DFT results

DFT-r2SCAN predicts that tetragonal U₄Te₃O₄ (space group I4/mmm, #139) (under uniaxial strain of +3% in the [001] direction) (remark: doubtful) has a computed energy gap of 0.00 eV.
r²SCAN+rVV10 gives Ge6SnSe8 (space group R-3) (+1.2% shear strain between [1-100] and [0001]) a computed energy gap of 0.55 eV.
AK13 gives rhombohedral Al₃ScN₄ (space group R3m, #160) ((112̄0)-plane biaxial strain: -2.25%, cell clamped out of plane) a computed energy gap of 4.13 eV.
M06-2X gives tetragonal Ca₂Cs₂AsSb (space group P4mm, #99) (same cell size and shape as Cs₂Sr₂AsSb) a computed energy gap of 3.44 eV.
vdW-DF-cx predicts that orthorhombic CdMgSe₂ (space group Amm2, #38) has a computed energy gap of 1.45 eV.
DD-r²SCANH gives wurtzite-derived Mg₂PN₃ ((100) in-plane biaxial strain of -1.2%) a computed energy gap of 6.25 eV. As measured, unstrained Mg2PN3 (Cmc21) has a band gap of 5.3 eV (powder, N K-edge X-ray emission and absorption spectroscopy).
TASK gives tetragonal Fr₂AsOF₅ (space group I4mm, #107) a computed energy gap of 5.30 eV.
SCAN+rVV10 predicts that orthorhombic NbInBr₅ (space group Imma, #74) has a computed energy gap of 0.00 eV.
r²SCAN+rVV10 gives TiVPtS6 (space group Cm) (-3% biaxial strain in the (010) plane, other dimensions held) a computed energy gap of 0.00 eV.
r²SCAN50 gives orthorhombic Al₅As₄Sb (space group Imm2, #44) a computed energy gap of 3.56 eV.
DD-RSH-CAM gives Li3SeH (space group Pm-3m) (+1% biaxial strain in the (111) plane, other dimensions held) a computed energy gap of 4.97 eV.
MS0 gives trigonal In₂AgAuNi (space group P3m1, #156) a computed energy gap of 0.00 eV.
PBEsol+DMFT predicts that orthorhombic Mn₂BaNP (space group Cmcm, #63) (under 10 GPa pressure) (remark: not the ground state) has a computed energy gap of 0.00 eV.
HSEsol predicts that monoclinic Mo₄MgCa₃O₁₆ (space group C2, #5) (sheared by +3% between the [001] and [010] axes) has a computed energy gap of 4.19 eV.
GW (G₀W₀@r²SCAN) predicts that rhombohedral BaRbCl₃ (space group R3̄, #148) (same cell size and shape as RbPbCl₃) has a computed energy gap of 8.19 eV.
non-SCC DFTB+LJ (tight binding) predicts that triclinic C₂₀H₁₉NO₄ (space group P1̄, #2) ((010)-plane biaxial strain: -3.6%, cell clamped out of plane) has a computed energy gap of 2.35 eV.
DFT-r2SCAN predicts that monoclinic Sc₆Si₂BC (space group C2/m, #12) has a computed energy gap of 0.00 eV.
DFT-r2SCAN gives MoWIr4Al2 (space group P4/mmm) (on the lattice of MoWIr4Ga2) a computed energy gap of 0.00 eV.
r²SCAN-L predicts that tetragonal Bi₃Cd₄Cs (space group P4/mmm, #123) has a computed energy gap of 0.00 eV.
DFT-PBEsol predicts that monoclinic CoFeC (space group P2/m, #10) (90° spiral magnetic order) has a computed energy gap of 0.00 eV.
HISS gives cubic AlCdPdHf (space group F4̄3m, #216) a computed energy gap of 0.00 eV.
DFT-HSE06 predicts that orthorhombic ZnMg₂Se₂Te (space group Cmc2₁, #36) has a computed energy gap of 3.07 eV.
DFT-HSE06 gives rhombohedral Zn₃CoMg₂ (space group R3̄m, #166) (sheared by +2.4% between the [112̄0] and [11̄00] axes) a computed energy gap of 0.00 eV.
DFT-r2SCAN predicts that orthorhombic CaN₆ (space group Fddd, #70) has a computed energy gap of 3.89 eV.